MgSr3O [Pm-3m, cubic]
functional: r²SCAN+rVV10
reflectance dip wavelength: 740 nm
dip reflectance: 34 %

La2InGaO6 [P21/c]
functional: r²SCAN
dE_g/dP: 58.4 meV/GPa
calculated bandgap volume deformation potential αV: -9.84 eV
calculated aV (lowest direct gap): -8.80 eV
bulk modulus: 168 GPa

Ir2Lu5 [C2/c, monoclinic]
functional: r²SCAN
imaginary dielectric function ε2 (interband only) at 0.5 eV: 86
imaginary dielectric function ε2 (interband only) at 0.75 eV: 52
imaginary dielectric function ε2 (interband only) at 1 eV: 32
imaginary dielectric function ε2 (interband only) at 1.25 eV: 19
imaginary dielectric function ε2 (interband only) at 1.5 eV: 16
imaginary dielectric function ε2 (interband only) at 2 eV: 15

V3K2CsF12 [P-1, triclinic]
functional: r²SCAN+U
Curie point Tc: 4.8 K
mean-field ordering temperature: 19 K
paramagnetic Curie temperature θp: 16 K
magnon bandwidth: 11 meV

AuCa3 [Pnma, orthorhombic]
functional: r²SCAN
volume per atom: 32.9 Å^3/atom
expt.: volume 33.03 Å³/atom (diffraction)

CoNi4Rh4 [I4/mmm]
functional: r²SCAN
imaginary dielectric function ε2 (interband only) at 0.5 eV: 124
imaginary dielectric function ε2 (interband only) at 0.75 eV: 80
imaginary dielectric function ε2 (interband only) at 1 eV: 62
imaginary dielectric function ε2 (interband only) at 1.25 eV: 53
imaginary dielectric function ε2 (interband only) at 1.5 eV: 41
imaginary dielectric function ε2 (interband only) at 2 eV: 28

GaFe4Hf [F-43m, cubic]
functional: r²SCAN
Ga 4p orbital occupancy per atom: 2.6
occupied Ga 4p band center relative to the Fermi level: -3.57 eV

CsHg3Br7 [C2/m]
functional: r²SCAN+rVV10
EFG tensor eigenvalue Vzz for Cs: -11.2 ×10²¹ V/m²
EFG asymmetry parameter η at the Cs site: 0.02
absolute value of the nuclear quadrupole coupling constant of cesium: 0.925 MHz
highest Cs NQR frequency: 0.198 MHz

Y2LaSb3 [Immm, orthorhombic]
functional: r²SCAN+rVV10
elastic constant C44: 24.3 GPa
elastic constant C55: 67.1 GPa
elastic constant C66: 25.1 GPa

Al3GaZn4Ba2 [P-4m2, tetragonal]
functional: r²SCAN
average Bader volume per Ba atom: 26.4 Å³
average Bader volume per Zn atom: 22.9 Å³
average Bader volume per Ga atom: 22.5 Å³
average Bader volume per Al atom: 19.1 Å³

LiCeOS [P4/nmm]
functional: r²SCAN
effective mass of holes in the c direction: 34 m_e

YAl7N8 [Cm]
functional: HSE
calculated band gap: 4.53 eV

C8H14Cl2Cu2N4S2 [P21/c]
functional: HSE
calculated band gap: 2.59 eV

In3PdTi12 [P4/mmm, tetragonal]
functional: r²SCAN
EFG tensor eigenvalue Vzz for Pd: 1.36 ×10²¹ V/m²
EFG asymmetry parameter η at the Pd site: 0.00
absolute value of the nuclear quadrupole coupling constant of palladium: 21.7 MHz
highest Pd NQR frequency: 6.50 MHz

RhLa2Ge2 [C2/m, monoclinic]
functional: r²SCAN
modulus of elasticity in shear: 26.5 GPa
modulus of elasticity: 71.3 GPa
Poisson's ratio (μ): 0.35
ρ: 7.19 g cm⁻³
bulk modulus: 74.9 GPa
AU: 0.57

TiKCl4 [C2/c, monoclinic]
functional: r²SCAN+U+rVV10
electron density-of-states effective mass: 3.5 m_e
effective density of states at the conduction band edge at 300 K: 1.6e+20 cm^-3
energy difference from the first conduction band to the next with the same spin: 0.01 eV
ΔE from CBM to opposite-spin CBM: 0.65 eV
hole effective mass: 4.7 m_e
hole DOS effective mass: 2.9 m_e